DFT results

MnHfO₃ [R3̄, #148], in the MnPtO₃ lattice
functional: vdW-DF-cx
calculated minimum vertical band gap: 2.005 eV

CaMgHgF₆ [Imm2, #44]
functional: HSE06 hybrid DFT
calculated minimum vertical band gap: 5.069 eV

Mg₃Zn₂O₅ [R3̄m, #166], under 6 GPa pressure
functional: LMBJ
calculated minimum vertical band gap: 5.216 eV

YNbO₄ [I4₁/amd, #141], under +3% shear between [100] and [001]
functional: rMGGAC
calculated minimum vertical band gap: 4.751 eV
observed: unstrained YNbO4 (C2/c): band gap = 4.1 eV (powder, absorption edge and luminescence excitation)

Zn5HgS2Te4 [P3m1]
functional: HSE06 hybrid DFT
calculated minimum vertical band gap: 0.635 eV
hole effective mass (harmonic mean over directions): 0.286 mₑ

Ca₂SiTe₄ [I4̄2m, #121]
functional: DFT-LDA
calculated minimum vertical band gap: 1.211 eV

Y2Sc2AlN5 [Immm]
functional: HSE06 hybrid DFT
calculated minimum vertical band gap: 1.759 eV

LuSb₂O₄Cl [P4/mmm, #123], +2.4% (100) biaxial strain
functional: DFT-LDA
calculated minimum vertical band gap: 1.512 eV

ScGaBi₂S₆ [Pm, #6]
functional: DD-RSH-CAM
calculated minimum vertical band gap: 1.783 eV

CdPbGeO₄ [Pmc2₁, #26], +1.6% (100) biaxial strain
functional: HSEsol+SOC
remark: doubtful
calculated minimum vertical band gap: 0.361 eV

Al₂GaP₃ [P3m1, #156]
functional: HSE06 hybrid DFT
calculated minimum vertical band gap: 3.027 eV

ScInAlN3 [P3m1]
functional: r2SCAN meta-GGA
calculated minimum vertical band gap: 2.672 eV

Cs₃RbS₂ [P4̄m2, #115], under 1.5 GPa pressure
functional: HSE06 hybrid DFT
calculated minimum vertical band gap: 2.994 eV

Ca2AsF [Pmmn], on the lattice of Ca2PF
functional: HSE06 hybrid DFT
calculated minimum vertical band gap: 1.711 eV

MgCdTe₂ [P4̄m2, #115], -1.5% (001) biaxial strain
functional: TASK
calculated minimum vertical band gap: 2.936 eV

ZnCd₂Se₃ [P3m1, #156], uniaxial ε_[0001] = -3%, ε⊥ = 0
functional: r2SCAN meta-GGA
calculated minimum vertical band gap: 1.233 eV
observed: unstrained ZnCd2Se3 (alloy, P63mc): band gap = 1.99 eV (295 K, photoluminescence)